Relaxed structures from a DFT study of N on O's site in WO3 (P21/c)

They can include metastable forms and reference structures, such as a clean host or a free molecule. Learned potentials proposed many of the starting structures, and made any amorphous part.

A periodic cell (NO119W40, charge +3), relaxed in r2SCAN with forces of up to 0.25 eV/Å left:
160
Lattice="5.0934 -10.3897 7.7434 -10.3788 -5.1948 -7.7494 5.4774 -10.3897 -7.7316" pbc="T T T"
W -3.533 -14.508 -13.876
O -4.483 -13.32 -12.299
N -3.854 -14.213 -11.719
O -1.043 -16.605 -11.591
O -6.447 -11.307 -11.577
O 0.001 -18.4 -9.905
O -2.603 -18.016 -9.919
W 1.525 -14.2 -9.948
O -0.009 -13.211 -9.923
O -2.625 -12.807 -9.867
O -5.305 -13.201 -9.779
O -4.829 -15.782 -9.521
O 0.422 -15.796 -9.452
O -2.278 -15.401 -9.539
W -3.785 -14.137 -9.458
O -4.85 -10.599 -9.46
W -1.098 -21.966 -9.356
W -1.084 -16.814 -9.433
W -6.398 -11.555 -9.371
W -1.049 -11.6 -9.387
O -7.546 -10.169 -9.396
O -2.23 -10.226 -9.426
O -2.249 -20.587 -9.343
O 1.442 -19.231 -7.752
O 1.451 -13.99 -7.774
O -3.8 -8.808 -7.781
O -1.179 -17.154 -7.709
O -6.416 -11.953 -7.663
O -1.104 -12.017 -7.678
O 4.185 -12.002 -7.66
O -6.333 -6.871 -7.703
O -1.095 -22.398 -7.634
O -3.772 -13.928 -7.648
O -7.942 -5.509 -6.188
O 2.663 -20.992 -6.076
W 1.386 -14.373 -6.067
O -2.669 -10.616 -6.064
O 2.636 -10.58 -6.058
W -3.818 -9.221 -6.076
W 1.477 -9.181 -6.062
O -5.391 -5.014 -6.056
O 0.022 -20.82 -5.975
W 1.493 -19.634 -6.048
O -2.729 -15.796 -5.995
O 2.559 -15.791 -6.046
O -0.107 -15.41 -6.021
O 5.164 -15.373 -6.01
O -5.366 -10.177 -6.005
O -0.044 -10.171 -6.025
O 5.268 -10.179 -6.007
W -3.865 -14.427 -5.788
O 2.937 -23.597 -5.604
W -1.494 -21.922 -5.572
O -2.365 -18.411 -5.596
O 2.942 -18.391 -5.588
O 0.307 -18.08 -5.572
O 2.976 -13.213 -5.57
O -7.559 -8.042 -5.588
O -2.256 -8.04 -5.573
O 3.108 -8.016 -5.573
W -1.169 -17.036 -5.543
W 4.04 -16.919 -5.528
O -2.299 -13.184 -5.508
O -4.934 -12.756 -5.488
O 0.385 -12.775 -5.543
O 5.667 -12.771 -5.518
W -6.465 -11.762 -5.501
W -1.154 -11.779 -5.518
W 4.105 -11.814 -5.529
O -4.833 -7.595 -5.518
O 0.439 -7.54 -5.545
W -6.377 -6.682 -5.549
W -1.138 -6.626 -5.522
O 1.443 -19.821 -3.916
O -3.87 -14.641 -3.875
O 1.417 -14.6 -3.91
O 6.69 -14.619 -3.905
O -3.852 -9.424 -3.907
O 1.439 -9.376 -3.918
O -3.881 -4.218 -3.926
O 4.045 -21.817 -3.821
O -1.25 -16.618 -3.841
O 3.998 -16.575 -3.816
O -6.569 -11.361 -3.795
O -1.205 -11.352 -3.816
O 4.025 -11.37 -3.826
O -1.234 -6.211 -3.817
W 1.346 -19.405 -2.205
W 6.629 -19.376 -2.184
O -0.173 -18.403 -2.21
O 5.103 -18.39 -2.17
O -2.797 -17.992 -2.159
W 1.332 -14.214 -2.198
W 6.592 -14.196 -2.202
O -5.455 -13.191 -2.169
O -0.173 -13.195 -2.184
O 5.085 -13.191 -2.196
O -2.769 -12.809 -2.183
W -3.942 -9.017 -2.203
W 1.338 -8.975 -2.211
O -0.196 -8.005 -2.183
W 1.305 -3.786 -2.203
O -0.211 -2.785 -2.194
O -2.801 -2.411 -2.151
O 2.505 -18.008 -2.137
O 7.797 -17.989 -2.131
W -3.943 -14.164 -2.11
O 2.498 -12.793 -2.142
O -2.799 -7.62 -2.136
O 2.485 -7.575 -2.146
O 5.553 -20.991 -1.682
W -1.265 -16.818 -1.661
O -5.038 -15.789 -1.698
O 0.257 -15.804 -1.727
O 5.543 -15.804 -1.697
O 2.863 -15.401 -1.669
W -1.232 -11.583 -1.656
W 3.975 -11.596 -1.675
O -5.035 -10.613 -1.702
O 0.285 -10.59 -1.687
O -2.422 -10.217 -1.666
O 2.861 -10.173 -1.675
W -1.274 -6.399 -1.656
O 0.247 -5.395 -1.704
O -2.445 -5.017 -1.685
O 8.133 -20.59 -1.633
W 4.012 -16.799 -1.633
O -2.424 -15.418 -1.643
O -3.988 -13.916 -0.079
O 6.598 -19.15 -0.023
O 1.302 -14.011 -0.035
O 6.478 -13.898 -0.032
O -1.28 -12.022 0.046
O 3.98 -11.943 0.048
O 1.25 -8.731 -0.028
O 1.251 -3.571 -0.029
O 3.996 -17.194 0.078
O -1.31 -6.803 0.055
O 2.392 -15.833 1.702
O 7.512 -15.754 1.695
O 4.935 -15.307 1.727
W 1.246 -14.452 1.666
W 6.305 -14.132 1.697
O 2.343 -10.561 1.677
O -0.272 -10.186 1.733
W 1.163 -9.05 1.687
O 2.381 -5.396 1.697
W 1.227 -3.994 1.675
O 4.975 -10.125 1.764
O 2.765 -13.197 2.182
O 0.174 -12.814 2.189
O 5.402 -12.64 2.188
W -1.312 -11.804 2.202
W 3.708 -11.674 2.21
O 2.764 -7.99 2.173
O 0.139 -7.55 2.202
O 6.462 -14.561 3.825
O 1.226 -9.391 3.838
O 3.763 -11.324 3.923
W 3.813 -11.587 6.106

A periodic cell (NO119W40, atomic moments summing to 0.7 μB), relaxed in r2SCAN with forces of up to 0.13 eV/Å left:
160
Lattice="5.0934 -10.3897 7.7434 -10.3788 -5.1948 -7.7494 5.4774 -10.3897 -7.7316" pbc="T T T"
W -3.643 -14.392 -13.842
N -3.656 -14.545 -11.692
O -1.04 -16.547 -11.567
O -6.284 -11.378 -11.571
W 1.546 -14.202 -9.95
O 0.015 -18.396 -9.927
O -2.588 -17.991 -9.934
W -3.751 -14.206 -9.902
O -5.31 -13.197 -9.862
O 0.014 -13.202 -9.92
O -2.587 -12.828 -9.948
O -4.82 -15.802 -9.49
O -7.52 -10.212 -9.463
W -1.061 -21.98 -9.41
O -2.232 -20.587 -9.443
W -1.064 -16.795 -9.389
O 0.463 -15.802 -9.425
O -2.216 -15.41 -9.372
W -6.34 -11.611 -9.399
W -1.041 -11.597 -9.402
O -4.829 -10.598 -9.412
O 0.469 -10.604 -9.405
O -2.227 -10.224 -9.44
O 1.517 -19.155 -7.785
O 1.505 -13.971 -7.789
O -3.771 -8.769 -7.791
O -1.153 -22.396 -7.707
O -1.117 -17.233 -7.684
O -3.778 -13.939 -7.737
O -6.431 -11.991 -7.681
O -1.144 -12.029 -7.7
O 4.154 -12.01 -7.68
O -6.406 -6.836 -7.707
O -0.088 -20.561 -6.069
W 1.436 -19.57 -6.078
O -0.088 -15.38 -6.067
O 5.198 -15.376 -6.058
W 1.431 -14.382 -6.082
O -5.364 -10.181 -6.065
O -0.076 -10.183 -6.074
W -3.845 -9.181 -6.083
W 1.443 -9.178 -6.082
O -7.958 -5.397 -6.121
O -5.368 -4.986 -6.071
O 2.6 -20.972 -6.039
O -2.679 -15.774 -6.037
O 2.599 -15.776 -6.044
W -3.845 -14.377 -6.039
O -2.676 -10.575 -6.048
O 2.608 -10.576 -6.05
O 5.213 -10.182 -6.037
O 2.961 -23.578 -5.554
O 0.36 -23.154 -5.625
O 0.368 -17.976 -5.556
O 0.363 -12.78 -5.568
O 5.641 -12.778 -5.556
O -7.613 -7.977 -5.557
O -4.924 -7.584 -5.563
O 0.361 -7.584 -5.569
W -1.163 -22.174 -5.539
O -2.326 -18.373 -5.544
O 2.962 -18.372 -5.542
W -1.168 -16.983 -5.532
W 4.116 -16.976 -5.526
O -2.32 -13.169 -5.521
O 2.956 -13.186 -5.547
O -4.931 -12.777 -5.537
W -6.456 -11.777 -5.535
W -1.164 -11.776 -5.528
W 4.105 -11.792 -5.53
O -2.326 -7.976 -5.549
O 2.961 -7.981 -5.545
W -6.454 -6.588 -5.54
W -1.167 -6.585 -5.534
O 1.393 -19.818 -3.917
O -3.886 -14.62 -3.907
O 1.389 -14.616 -3.918
O 6.678 -14.608 -3.913
O -3.886 -9.42 -3.925
O 1.391 -9.414 -3.922
O -3.888 -4.221 -3.928
O 4.06 -21.773 -3.812
O -1.206 -16.563 -3.824
O 4.076 -16.562 -3.818
O -1.194 -11.35 -3.822
O 4.056 -11.373 -3.824
O -6.505 -11.346 -3.829
O -1.208 -6.169 -3.826
W 1.352 -19.397 -2.211
W 6.651 -19.386 -2.204
O -0.172 -18.395 -2.188
O 5.115 -18.398 -2.17
O -2.773 -18.001 -2.202
O 2.516 -18.01 -2.192
O 7.798 -17.991 -2.2
W -3.932 -14.183 -2.197
W 1.344 -14.21 -2.209
W 6.637 -14.192 -2.206
O -5.462 -13.187 -2.197
O -0.175 -13.199 -2.179
O 5.102 -13.201 -2.173
O -2.766 -12.798 -2.211
O 2.507 -12.806 -2.182
W -3.935 -8.997 -2.218
W 1.347 -8.997 -2.213
O -0.189 -8.011 -2.183
O -2.779 -7.604 -2.201
O 2.492 -7.601 -2.186
W 1.36 -3.817 -2.211
O -0.172 -2.812 -2.166
O -2.777 -2.419 -2.191
O 8.153 -20.599 -1.689
W -1.258 -16.801 -1.667
W 4.034 -16.8 -1.659
O -5.022 -15.795 -1.686
O 0.268 -15.798 -1.684
O 5.55 -15.796 -1.674
O -2.416 -15.405 -1.691
O 2.863 -15.407 -1.696
W -1.251 -11.595 -1.663
W 4.007 -11.611 -1.67
O -5.017 -10.595 -1.681
O 0.273 -10.604 -1.674
O -2.416 -10.204 -1.698
O 2.867 -10.201 -1.695
W -1.255 -6.409 -1.664
O 0.264 -5.411 -1.68
O -2.42 -5.013 -1.7
O 1.314 -13.965 -0.051
O -3.971 -13.947 -0.093
O 6.615 -19.152 -0.045
O 3.957 -17.212 0.048
O 6.604 -13.961 -0.043
O -1.33 -12.012 0.045
O 3.985 -11.992 0.044
O 1.311 -8.771 -0.047
O -1.331 -6.822 0.043
O 1.322 -3.575 -0.048
O 2.412 -15.77 1.693
O 7.693 -15.77 1.701
O 5.006 -15.375 1.676
W 1.245 -14.377 1.656
W 6.529 -14.379 1.663
O 2.413 -10.573 1.695
O -0.278 -10.184 1.689
O 5.009 -10.179 1.706
W 1.245 -9.181 1.661
O 2.407 -5.375 1.701
W 1.241 -3.985 1.659
O 2.766 -13.169 2.179
O 0.163 -12.779 2.174
O 5.453 -12.777 2.182
W -1.365 -11.78 2.203
W 3.926 -11.778 2.216
O 2.763 -7.976 2.196
O 0.168 -7.585 2.174
O 6.479 -14.611 3.821
O 1.205 -9.42 3.821
O 3.878 -11.377 3.927
W 3.846 -11.606 6.082

A periodic cell (NO119W40, charge +2, atomic moments summing to 0.7 μB), relaxed in r2SCAN:
160
Lattice="5.0934 -10.3897 7.7434 -10.3788 -5.1948 -7.7494 5.4774 -10.3897 -7.7316" pbc="T T T"
W -3.601 -14.508 -13.876
O -4.459 -13.231 -12.508
N -3.889 -14.206 -11.783
O -0.991 -16.63 -11.588
O -6.418 -11.331 -11.563
W 1.535 -14.196 -9.955
O 0.012 -18.404 -9.875
O -2.588 -18.029 -9.928
O -0.001 -13.216 -9.919
O -5.304 -13.194 -9.82
O -2.622 -12.779 -9.829
W -3.778 -14.153 -9.711
O -2.272 -15.403 -9.642
O -4.83 -15.802 -9.537
O -4.832 -10.605 -9.46
W -1.07 -21.986 -9.352
W -1.073 -16.815 -9.447
O 0.427 -15.795 -9.437
W -6.387 -11.559 -9.382
W -1.037 -11.588 -9.401
O -7.531 -10.166 -9.409
O -2.2 -10.203 -9.439
O -2.225 -20.602 -9.349
O 1.486 -19.244 -7.756
O 1.469 -13.981 -7.783
O -3.777 -8.813 -7.794
O -1.211 -17.123 -7.722
O -3.773 -14.008 -7.742
O -6.409 -11.967 -7.677
O -1.083 -11.996 -7.688
O 4.172 -12.045 -7.69
O -6.367 -6.847 -7.71
O -1.06 -22.419 -7.63
O 2.69 -20.993 -6.06
O 2.572 -15.795 -6.054
W 1.396 -14.365 -6.076
O -2.671 -10.614 -6.053
O 2.619 -10.609 -6.065
O 5.232 -10.234 -6.119
W -3.824 -9.213 -6.085
W 1.481 -9.198 -6.069
O -7.947 -5.494 -6.109
O -5.369 -5.009 -6.065
O 0.044 -20.813 -5.977
W 1.511 -19.642 -6.048
O -2.712 -15.8 -5.984
O -0.094 -15.407 -6.041
O 5.185 -15.378 -6.027
W -3.854 -14.41 -5.969
O -5.362 -10.181 -6.026
O -0.05 -10.175 -6.026
O 3.033 -23.637 -5.661
W -1.435 -21.974 -5.555
O -2.335 -18.416 -5.596
O 2.961 -18.39 -5.573
O 0.326 -18.067 -5.617
O -2.286 -13.195 -5.554
O 2.983 -13.231 -5.573
O 0.392 -12.78 -5.552
O -7.554 -8.044 -5.588
O -2.264 -8.039 -5.567
O 3.083 -8.032 -5.577
O -4.844 -7.592 -5.571
O 0.428 -7.559 -5.555
W -6.396 -6.655 -5.561
W -1.157 -17.027 -5.55
W 4.049 -16.916 -5.534
O -4.902 -12.758 -5.54
O 5.673 -12.789 -5.53
W -6.445 -11.784 -5.51
W -1.159 -11.782 -5.533
W 4.117 -11.83 -5.545
W -1.137 -6.629 -5.526
O 1.437 -19.81 -3.921
O -3.883 -14.597 -3.91
O 1.416 -14.622 -3.918
O 6.7 -14.635 -3.906
O -3.871 -9.414 -3.912
O 1.443 -9.382 -3.921
O -3.881 -4.231 -3.929
O 4.048 -21.854 -3.822
O -1.207 -16.629 -3.841
O 4.024 -16.562 -3.822
O -6.529 -11.379 -3.803
O -1.208 -11.372 -3.827
O 4.042 -11.379 -3.847
O -1.225 -6.211 -3.82
W 1.351 -19.4 -2.208
W 6.642 -19.378 -2.19
O -0.171 -18.411 -2.195
O 5.11 -18.396 -2.179
O -2.793 -17.989 -2.17
O 2.508 -18.001 -2.157
W -3.939 -14.171 -2.181
W 1.344 -14.223 -2.209
W 6.612 -14.213 -2.204
O -5.464 -13.198 -2.179
O -0.165 -13.207 -2.191
O 5.102 -13.209 -2.192
O -2.765 -12.799 -2.188
O 2.51 -12.808 -2.173
W -3.931 -9.023 -2.202
W 1.347 -8.984 -2.212
O -0.188 -8.009 -2.187
O -2.789 -7.62 -2.153
W 1.32 -3.791 -2.211
O -0.198 -2.796 -2.212
O -2.794 -2.412 -2.182
O 7.803 -17.985 -2.124
O 2.49 -7.578 -2.147
O 5.579 -20.994 -1.706
W -1.263 -16.806 -1.672
O -5.02 -15.797 -1.697
O 0.274 -15.813 -1.717
O 5.558 -15.817 -1.689
O -2.407 -15.406 -1.687
O 2.878 -15.405 -1.674
W -1.231 -11.596 -1.67
W 3.99 -11.606 -1.682
O -5.013 -10.62 -1.7
O 0.288 -10.598 -1.712
O -2.407 -10.212 -1.686
O 2.868 -10.189 -1.684
W -1.266 -6.404 -1.665
O 0.257 -5.398 -1.709
O -2.436 -5.02 -1.689
O 8.154 -20.589 -1.648
W 4.024 -16.807 -1.64
O -3.978 -13.914 -0.079
O 6.6 -19.166 -0.032
O 1.323 -14.007 -0.048
O 6.521 -13.935 -0.029
O -1.253 -12.005 0.037
O 3.98 -11.965 0.039
O 1.269 -8.748 -0.039
O -1.307 -6.81 0.046
O 1.278 -3.581 -0.041
O 3.992 -17.212 0.069
O 2.415 -15.824 1.696
O 7.589 -15.773 1.716
O 4.977 -15.337 1.725
W 1.264 -14.435 1.656
W 6.347 -14.16 1.701
O 2.362 -10.573 1.689
O -0.251 -10.184 1.728
O 4.99 -10.147 1.734
W 1.162 -9.063 1.68
O 2.397 -5.408 1.693
W 1.253 -4.004 1.664
O 2.803 -13.211 2.181
O 0.241 -12.792 2.176
O 5.433 -12.667 2.17
W -1.31 -11.854 2.194
W 3.738 -11.677 2.201
O 2.792 -8.003 2.172
O 0.16 -7.545 2.183
O 6.486 -14.571 3.815
O 1.246 -9.377 3.829
O 3.795 -11.333 3.917
W 3.831 -11.59 6.088

A periodic cell (NO119W40, charge +5), relaxed in r2SCAN:
160
Lattice="5.0934 -10.3897 7.7434 -10.3788 -5.1948 -7.7494 5.4774 -10.3897 -7.7316" pbc="T T T"
W -3.662 -14.335 -13.937
O -0.956 -16.604 -11.553
O -6.246 -11.385 -11.564
O -4.861 -15.752 -10.076
O -2.598 -18.015 -9.989
W 1.53 -14.179 -9.967
O -2.562 -12.695 -9.974
O -5.179 -13.274 -9.924
O 0.018 -13.165 -9.899
O 0.022 -18.394 -9.831
O -2.371 -15.406 -9.602
O -7.475 -10.23 -9.464
O -2.152 -10.152 -9.463
W -1.078 -21.993 -9.401
O -2.236 -20.595 -9.447
W -1.031 -16.872 -9.445
O 0.371 -15.75 -9.388
W -3.58 -14.003 -9.413
W -6.304 -11.607 -9.413
W -0.972 -11.521 -9.381
O -4.772 -10.629 -9.423
O 0.556 -10.578 -9.34
O 4.056 -12.149 -7.851
O 1.572 -19.204 -7.793
O 1.542 -13.971 -7.798
O -3.728 -8.798 -7.801
O -1.109 -22.436 -7.704
O -1.249 -17.168 -7.732
O -3.673 -13.834 -7.67
O -6.384 -12.04 -7.713
O -1.139 -11.998 -7.698
O -6.588 -6.844 -7.704
O 5.251 -10.188 -6.286
O -0.019 -20.646 -6.079
W 1.477 -19.596 -6.085
O -0.09 -15.413 -6.123
O 5.208 -15.399 -6.086
W 1.404 -14.405 -6.1
W 4.074 -11.87 -6.09
O -5.339 -10.217 -6.095
O -0.015 -10.218 -6.093
W -3.836 -9.203 -6.101
W 1.434 -9.144 -6.069
O 2.655 -20.975 -6.018
O -2.684 -15.763 -6.011
O 2.612 -15.765 -6.017
O -2.641 -10.572 -6.011
O 2.686 -10.56 -5.986
O -8.014 -5.319 -5.862
W -3.867 -14.434 -5.753
O 5.632 -12.744 -5.672
O 0.348 -18.013 -5.637
O 0.377 -12.805 -5.585
O -4.957 -7.608 -5.632
O 0.361 -7.603 -5.612
O 2.93 -23.57 -5.46
O 0.385 -23.281 -5.485
W -1.148 -22.177 -5.521
O -2.346 -18.385 -5.547
O 2.952 -18.369 -5.526
W -1.163 -17.021 -5.548
W 4.108 -16.975 -5.522
O -2.312 -13.179 -5.472
O 2.982 -13.175 -5.548
O -4.92 -12.802 -5.539
W -6.463 -11.778 -5.536
W -1.147 -11.789 -5.52
O -7.652 -7.979 -5.522
O -2.338 -7.979 -5.525
O 2.98 -7.973 -5.516
W -6.474 -6.62 -5.53
W -1.193 -6.586 -5.534
O 1.384 -19.792 -3.918
O -3.951 -14.727 -3.905
O 1.297 -14.691 -3.917
O 6.612 -14.603 -3.916
O 4.356 -11.241 -3.896
O -3.946 -9.423 -3.919
O 1.394 -9.416 -3.912
O -3.969 -4.25 -3.931
O 4.156 -21.749 -3.806
O -1.195 -16.617 -3.84
O 4.104 -16.568 -3.817
O -6.473 -11.374 -3.827
O -1.117 -11.362 -3.818
O -1.177 -6.192 -3.826
N 5.359 -10.542 -3.592
O -2.775 -12.79 -2.309
O -2.769 -2.424 -2.301
W 1.364 -19.39 -2.211
W 6.622 -19.341 -2.205
O -2.83 -18.055 -2.227
O 2.49 -17.963 -2.207
O 7.811 -17.979 -2.205
W 1.149 -14.47 -2.188
W 6.636 -14.215 -2.213
O -0.227 -13.265 -2.155
O -5.432 -13.227 -2.16
O 5.095 -13.126 -2.167
O 2.361 -12.818 -2.233
W -3.906 -9.086 -2.208
W 1.384 -8.982 -2.209
O -2.778 -7.64 -2.234
O 2.563 -7.626 -2.214
W 1.255 -3.973 -2.222
O -0.169 -2.856 -2.235
O -0.196 -18.435 -2.13
O 5.103 -18.373 -2.142
W -3.881 -14.153 -2.149
O -0.151 -8.029 -2.148
O 8.208 -20.582 -1.762
O -2.412 -15.415 -1.767
O -2.39 -10.223 -1.76
O 2.961 -10.242 -1.767
W -1.45 -16.976 -1.691
W 3.998 -16.773 -1.663
O 0.219 -15.921 -1.678
O -5.002 -15.833 -1.653
O 5.519 -15.762 -1.667
O 2.847 -15.354 -1.726
W 3.725 -11.875 -1.683
W -1.173 -11.603 -1.67
O -5.015 -10.617 -1.682
W -1.34 -6.465 -1.675
O 0.259 -5.471 -1.678
O -2.448 -5.04 -1.729
O 0.333 -10.636 -1.631
O 1.317 -14.009 -0.061
O 6.612 -13.972 -0.059
O -3.819 -13.895 -0.143
O 1.387 -8.813 -0.06
O 1.326 -3.614 -0.08
O 6.684 -19.167 -0.036
O 3.908 -17.186 0.037
O -1.363 -12.036 0.021
O -1.387 -6.84 0.029
O 3.879 -12.086 0.053
O -0.312 -15.423 1.599
W 1.181 -14.422 1.646
W 6.547 -14.413 1.639
O -0.233 -10.23 1.65
O 5.047 -10.197 1.606
W 1.235 -3.998 1.631
O 2.405 -15.773 1.733
O 7.745 -15.786 1.691
O 5.033 -15.409 1.653
O 2.448 -10.577 1.737
W 1.239 -9.177 1.652
O 2.427 -5.369 1.705
O 0.165 -12.819 2.142
O 5.429 -12.799 2.12
W 3.888 -11.838 2.109
O 0.162 -7.603 2.124
O 2.762 -13.195 2.224
W -1.359 -11.8 2.23
O 2.767 -7.973 2.2
O 6.465 -14.69 3.807
O 1.176 -9.397 3.832
O 3.961 -11.328 3.878
W 3.868 -11.541 5.761

A periodic cell (NO119W40, charge +6, atomic moments summing to 0.8 μB), relaxed in r2SCAN with forces of up to 0.17 eV/Å left:
160
Lattice="5.0934 -10.3897 7.7434 -10.3788 -5.1948 -7.7494 5.4774 -10.3897 -7.7316" pbc="T T T"
W -3.649 -14.31 -13.934
O -6.232 -11.363 -11.552
O -0.947 -16.578 -11.537
O -4.855 -15.738 -10.06
O -2.581 -18.021 -9.986
W 1.538 -14.185 -9.963
O -2.542 -12.71 -9.974
O -5.163 -13.258 -9.909
O 0.04 -13.152 -9.903
O 0.041 -18.384 -9.832
O -2.371 -15.412 -9.563
W -1.072 -21.991 -9.379
O -2.244 -20.606 -9.418
W -1.016 -16.883 -9.421
O 0.369 -15.738 -9.362
W -3.569 -14.003 -9.395
W -6.294 -11.609 -9.39
W -0.964 -11.523 -9.363
O -4.777 -10.613 -9.393
O -7.481 -10.241 -9.445
O -2.159 -10.165 -9.438
O 0.552 -10.564 -9.321
O 1.574 -19.171 -7.78
O 1.548 -13.942 -7.783
O 4.063 -12.155 -7.833
O -3.721 -8.767 -7.787
O -1.108 -22.454 -7.687
O -1.236 -17.189 -7.712
O -3.669 -13.806 -7.652
O -6.383 -12.054 -7.694
O -1.128 -12.019 -7.684
O -6.582 -6.858 -7.686
O 5.31 -10.234 -6.275
O 0.034 -20.685 -6.08
W 1.482 -19.569 -6.078
O -0.041 -15.446 -6.124
O 5.259 -15.438 -6.088
W 1.411 -14.382 -6.092
W 4.076 -11.856 -6.078
O 0.034 -10.252 -6.095
O -5.293 -10.249 -6.1
W -3.82 -9.184 -6.094
W 1.442 -9.123 -6.062
O -5.361 -5.067 -6.143
O 2.709 -20.923 -6.02
O -2.631 -15.72 -6.017
O 2.666 -15.716 -6.019
O -2.59 -10.53 -6.022
O 2.744 -10.508 -5.988
O -7.958 -5.267 -5.86
W -3.852 -14.425 -5.743
O 0.322 -18.043 -5.604
O 0.351 -12.831 -5.555
O 5.605 -12.779 -5.64
O -4.983 -7.64 -5.602
O 0.338 -7.629 -5.59
O 0.348 -23.319 -5.465
W -1.153 -22.157 -5.504
O -2.374 -18.348 -5.513
O 2.919 -18.326 -5.492
W -1.166 -17.006 -5.526
W 4.106 -16.952 -5.501
O 2.948 -13.127 -5.519
O -4.949 -12.831 -5.51
W -6.455 -11.757 -5.517
W -1.147 -11.769 -5.502
O -7.69 -7.928 -5.496
O -2.365 -7.944 -5.492
O 2.949 -7.935 -5.486
W -6.469 -6.599 -5.508
W -1.193 -6.569 -5.516
O 2.885 -23.52 -5.441
O -2.342 -13.135 -5.446
O 1.394 -19.81 -3.908
O -3.932 -14.74 -3.901
O 1.309 -14.705 -3.906
O 6.622 -14.616 -3.904
O 4.363 -11.232 -3.878
O -3.933 -9.449 -3.91
O 1.407 -9.428 -3.905
O -3.959 -4.266 -3.922
O 4.163 -21.726 -3.799
O -1.185 -16.588 -3.826
O 4.116 -16.537 -3.804
O -6.465 -11.349 -3.813
O -1.113 -11.333 -3.808
O -1.163 -6.164 -3.816
N 5.364 -10.529 -3.576
O -2.754 -12.797 -2.311
O -2.75 -2.438 -2.295
W 1.373 -19.386 -2.208
W 6.633 -19.343 -2.203
O -2.81 -18.06 -2.231
O 2.513 -17.97 -2.209
O 7.835 -17.994 -2.207
W 1.161 -14.469 -2.181
W 6.644 -14.214 -2.205
O -5.415 -13.215 -2.169
O -0.208 -13.249 -2.155
O 5.114 -13.118 -2.157
O 2.382 -12.824 -2.225
W -3.886 -9.091 -2.205
W 1.393 -8.98 -2.206
O -2.758 -7.65 -2.242
O 2.581 -7.633 -2.215
W 1.272 -3.974 -2.218
O -0.147 -2.843 -2.235
O -0.178 -18.419 -2.129
O 5.123 -18.359 -2.141
W -3.872 -14.149 -2.149
O -0.136 -8.018 -2.148
O 8.204 -20.596 -1.747
W -1.443 -16.975 -1.668
O -2.419 -15.421 -1.735
O 2.842 -15.36 -1.696
W 3.736 -11.873 -1.669
W -1.16 -11.606 -1.65
O -5.021 -10.602 -1.653
O -2.395 -10.233 -1.73
O 2.961 -10.245 -1.742
W -1.332 -6.466 -1.652
O -2.458 -5.054 -1.699
W 4.007 -16.775 -1.639
O 0.215 -15.905 -1.649
O -5.007 -15.819 -1.64
O 5.514 -15.746 -1.633
O 0.336 -10.623 -1.606
O 0.254 -5.457 -1.649
O -3.83 -13.862 -0.136
O 1.331 -3.585 -0.068
O 6.692 -19.144 -0.025
O 1.32 -13.982 -0.047
O 6.625 -13.944 -0.042
O -1.352 -12.049 0.034
O 1.395 -8.786 -0.047
O -1.386 -6.863 0.045
O 3.913 -17.205 0.055
O 3.888 -12.095 0.067
O 5.074 -15.437 1.645
W 6.554 -14.396 1.649
O -0.185 -10.268 1.643
O 5.089 -10.226 1.607
W 1.247 -3.975 1.637
O 2.451 -15.736 1.727
O 7.796 -15.741 1.699
W 1.195 -14.41 1.652
O 2.498 -10.529 1.737
W 1.257 -9.157 1.659
O 2.482 -5.314 1.71
O 5.409 -12.826 2.146
W 3.895 -11.824 2.123
O 2.726 -13.149 2.241
O 0.128 -12.855 2.167
W -1.355 -11.772 2.241
O 2.731 -7.926 2.226
O 0.124 -7.643 2.152
O 6.472 -14.708 3.816
O 1.181 -9.419 3.839
O 3.969 -11.313 3.886
W 3.876 -11.548 5.772

A periodic cell (NO47W16, charge +5), relaxed in r2SCAN with forces of up to 0.25 eV/Å left:
64
Lattice="0 -10.3897 0 10.5708 0 0.0118 5.0934 -5.1948 7.7434" pbc="T T T"
O 9.364 -1.579 0.04
O 9.512 -6.917 0.083
O 6.489 -3.375 0.085
O 2.455 -10.511 1.383
W 1.341 -9.145 1.502
O 7.651 -5.301 1.514
O 7.788 -10.564 1.622
W 6.617 -9.204 1.621
O 2.535 -5.346 1.586
W 1.317 -4.019 1.625
O 5.056 -10.203 1.761
O 10.437 -10.154 1.821
O 10.429 -5.192 1.812
O 5.069 -4.956 1.797
W 6.431 -3.803 2.033
O 2.76 -2.7 2.012
O 8.081 -7.939 2.063
W 9.283 -11.778 2.186
W 3.859 -11.655 2.19
O 2.635 -7.951 2.184
O 5.416 -7.621 2.158
W 3.965 -6.581 2.196
W 8.938 -6.328 2.174
O 8.053 -2.776 2.154
O 10.727 -2.466 2.178
O 5.423 -2.341 2.397
O 10.673 -7.824 2.905
O 6.614 -9.371 3.791
O 6.67 -4.316 3.84
O 11.957 -4.153 3.797
O 9.16 -11.368 3.884
O 3.619 -11.267 3.866
O 3.859 -6.19 3.887
O 8.838 -6.013 3.892
N 10.925 -8.342 4.023
O 10.323 -7.941 5.055
O 4.975 -13.216 5.393
O 10.294 -13.125 5.473
W 6.418 -9.042 5.491
O 4.966 -7.976 5.483
W 11.717 -3.85 5.502
O 7.67 -12.836 5.563
O 12.906 -7.656 5.591
O 7.69 -7.642 5.648
W 6.501 -3.814 5.588
O 12.945 -12.777 5.699
O 10.615 -5.41 5.821
O 5.332 -10.628 5.883
O 10.7 -10.426 5.872
W 9.164 -11.564 6.021
O 7.958 -10.244 6.048
O 5.416 -5.381 6.011
O 13.26 -5.038 6.05
W 14.493 -11.799 6.116
W 14.444 -6.387 6.071
W 9.013 -6.338 6.061
W 11.989 -9.096 6.198
O 7.955 -4.936 6.314
O 13.35 -10.192 6.4
O 6.238 -13.776 7.611
O 11.624 -14.052 7.654
O 9.213 -11.955 7.721
O 6.29 -8.866 7.663
O 9.285 -6.831 7.715
